First-principles data

formula & symmetry & system & experiment & theory & result \\
\hline
cubic TiSrO₃ & - & - & volume 11.91 Å³/atom (diffraction) & SevenNet-l3i5 (machine-learned potential) & mean atomic volume 12 A^3/atom \\
β-brass (ZnCu) & - & +0.75% biaxial strain parallel to (111) & - & PET-OMAD-S (machine-learned potential) & min. optical phonon freq. at Γ (imag. as negative) 195.8 cm^-1 \\
Nb2C & P-3m1 & +0.75% biaxial strain in the (10-10) plane & - & AM05 & mean atomic volume 14 A^3/atom \\
Co₂Nb₅ & I4/mmm & - & - & MACE-MPA-0 (machine-learned potential) & formation enthalpy 0.0 eV atom⁻¹ \\